DFT results

At the HSE06+D3 level, Mg3Sn5O8 (magnesium tin oxide) (space group No. 35) shows a calculated band gap of 1.20 eV.

At the DFT-r2SCAN level, substitutional tantalum on the chromium site (TaCr) in C11b Cr2Al (1 out of 18) shows a substitution energy of 0.49 eV.

According to r2SCAN+D3(BJ), a (10-10) slab of Y2PdAs2 (yttrium palladium arsenide) (space group No. 186) (thickness t = 7.4 Å) has a surface energy of 1.79 J/m2.

According to r2SCAN+D3(BJ), a (10-10) slab of fully lithiated graphite (LiC6) (thickness t = 11.2 Å) has a work function of 5.66 eV.

According to DFT-r2SCAN, a (100) slab of In8Se (indium selenide) (space group No. 139) (thickness t = 11.3 Å) has a work function of 4.05 eV.

At the DFT-r2SCAN level, a neutral zinc-on-yttrium antisite defect (ZnY) (next to 6 Ga and 1 Zn) in intermetallic Y4ZnGa3 (space group No. 25) (32-atom host supercell, chemical potentials taken from the elemental phases) shows a formation energy of 2.11 eV.

According to DFT-HSE06, substitutional oxygen on the chlorine site (OCl) in Fr2AgInCl6 (francium silver indium chloride) (space group No. 225) (1 out of 24) has a net spin moment of the cell of 1 μB.

At the DFT-r2SCAN level, substitutional arsenic on the selenium site (AsSe) (site 2 of 7) in GeGa4Se7 (space group No. 7) (1 out of 28) shows a net spin moment of the cell of 1 μB and a largest spin moment on one atom of 0.365 μB.

At the DFT-r2SCAN level, the (110) surface of NbPd2 (space group I4/mmm) (9.4 Å film) shows a density of states within about 0.2 eV of the Fermi level of 0.725 states/eV per atom.

At the DFT (LDA) level, a (101) slab of Nb2Si (niobium silicide) (space group No. 140) (thickness t = 5.9 Å) shows a work function of 4.08 eV.

At the DFT-r2SCAN level, a neutral palladium-on-iron antisite defect (PdFe) (next to 10 Ni and 2 Pt) in intermetallic Fe3PtPdNi7 (space group No. 25) (48-atom host supercell, chemical potentials taken from the elemental phases) shows a formation energy of 0.74 eV.

According to mBEEF, Te substituting for P in MgNiP (space group P63/mmc) (1 in 8) has a density of states within about 0.4 eV of the Fermi level of 0.438 states/eV per atom.

According to HISS, PdSi2P3 (space group No. 44) has a density of states within about 0.4 eV of the Fermi level of 0.085 states/eV per atom.

According to DFT-PBEsol, LaPd2Ga (space group R-3m) has a volume of 20.1 Å³/atom.

At the DFT-PBEsol level, a neutral vacancy on the strontium sublattice (VSr) in intermetallic SrAuZn2Sn (space group No. 107) (25 atoms per supercell) shows a density of states within about 0.4 eV of the Fermi level of 0.408 states/eV per atom.

At the OFR2 level, a (001) slab of Ni3P (nickel phosphide) (space group No. 63) (thickness t = 16.4 Å) shows a work function of 4.06 eV.

At the DFT-HSE06 level, a neutral vacancy on the oxygen sublattice (VO) (site 1 of 4) in Q-phase NaNbO3 (40 atoms per supercell) (remark: doubtful: a label or description may not fit the structure that was computed) shows a calculated widest gap near the Fermi level of 3.399 eV. As measured, NaNbO3 (Pmc21) has an optical gap of 3.52 eV (at an unstated temperature, from a diffuse-reflectance Tauc plot, on a powder).

According to DFT-HSE06, NaGaO2 (sodium gallium oxide) (space group No. 122) has a calculated band gap of 4.53 eV.

According to DFT-PBEsol, a neutral native gallium interstitial (Ga_i) in chalcopyrite CuGaTe2 (32 atoms per supercell) has a calculated widest gap near the Fermi level of 0.320 eV and a calculated gap between filled and empty levels of 0.000 eV. Experimentally, undoped CuGaTe2 (chalcopyrite, I-42d) has a band gap of 1.23 eV.

According to DFT-r2SCAN, a (110)-oriented film of InSb (indium antimonide) (~8 Å thick, outermost Sb replaced by P) has a density of states within about 0.2 eV of the Fermi level of 1.050 states/eV per atom.

According to DFT-PBEsol, a (100) slab of Cs2CuAuI6 (cesium copper gold iodide) (space group No. 139) (thickness t = 8.1 Å) has a surface energy of 0.09 J/m2.

At the BEEF-vdW level, a neutral O vacancy (site 7 of 8) in Mg7ZnO8 (space group Cm) (32-atom cell) shows a calculated widest gap near the Fermi level of 1.294 eV and a calculated gap between filled and empty levels of 1.294 eV.

According to DFT-PBEsol, the (010) surface of Ag2Se (space group Pnma) (9.6 Å film) has a calculated band gap of 0.66 eV. Experimentally, bulk Ag2Se (β, orthorhombic, P212121) has a band gap of 0.15 eV (bulk).

According to optB88-vdW, a sheet of Pb2CdO2Cl2 (space group C2/m) (2 layers) has an ionization potential of 5.91 eV.